PrNiO2 (P4/mmm): calculated and measured properties

Lattice constant a
- expt.: 3.94 Å (infinite-layer tetragonal, 300 K, powder XRD)
- calculated, PBEsol: 3.845 Å

Lattice constant c
- expt.: 3.284 Å (infinite-layer tetragonal, 300 K, powder XRD)
- calculated, PBEsol: 3.199 Å